DFT results

Crystal, Space group, System, Method, Volume [Å³/atom], experimental value
NaInTe₂, I4̄2d, nonmagnetic calculation, r2SCAN+rVV10, 37.2, NaInTe2 (I4/mcm): volume 31.53 Å³/atom (diffraction)
Y₂Sc₂O₄(OH)₂Se, Cmmm, -, vdW-DF-cx, 14.3, -
PdAl, Pnma, -, r2SCAN, 14.3, -
NiIr, Pnma, -, r2SCAN, 12.6, -
Cs₃SbO₄, Pnma, -, r2SCAN+rVV10, 24.8, -
Li₁₁CuZr₄Nb₄Te₈O₄₈, P1, -, r2SCANh, 11.0, -
TlAsO₂, Pbcm, -, r2SCAN+rVV10, 18.6, -
Ti8C3N4, R-3m, -, PBEsol, 10.2, -
Nb₇VO₂₀, Immm, -, r2SCAN, 13.9, -
K₂TiO₂(O₂), Cc, -, HSE06, 18.0, -
TiTa₂V₂O₁₀, P4̄2₁m, -, HSE06, 10.9, -
CsGaRhRuO6, C2221, -, r2SCAN+rVV10, 16.2, -
Y₄O₃(O₂)₃, P2/m, -, r2SCAN+rVV10, 12.8, -
Li₂Ni₂Ga₂Al, R3̄m, -, r2SCAN, 12.5, -
PaZrBi, I4/mmm, -, PBEsol, 25.7, -
Ba₄IrO₇, P1̄, -, r2SCAN, 17.9, -
Cs₄Cd₆S₉, P1, -, r2SCANh, 29.9, -
WO3, Pnma, -, HSE06, 14.5, WO3 (P21/c): volume 13.22 Å³/atom (diffraction)
MgAuScO₃, R3m, -, r2SCAN, 13.1, -
Ti₃VC₃N, Pmmm, -, r2SCAN, 9.6, -
TiW₂Cd, P4/nmm, -, r2SCAN, 17.3, -
Mg2TeSe, I-42d, -, r2SCAN+rVV10, 29.5, -
Ba₃Pd(PF₆)₈, Amm2, -, HSE06+D3, 15.4, -
K2Li4SrGe24P24, P4/m, -, r2SCAN+rVV10, 22.4, -
BaAg₂TiS₄, I222, -, r2SCAN+rVV10, 23.6, -
V₂O₅, Pnma, -, r2SCAN, 12.8, V2O5 (Pmmn): volume 12.65 Å³/atom (diffraction)
NiAu26HgTl14As4P24, Pm, -, r2SCAN, 21.7, -
TaMnGa4Al2, P4/nmm, -, r2SCAN, 16.6, -
TaVB₂, Pbcm, -, r2SCAN, 10.2, -
Mo₇Si₁₆AsO₄₈, P2, -, r2SCAN+U, 11.8, -
PtSb₃₂O₄₇, P1, -, r2SCANh, 17.3, -
Mg5PtV12O36, P-1, no spin, r2SCAN, 11.3, -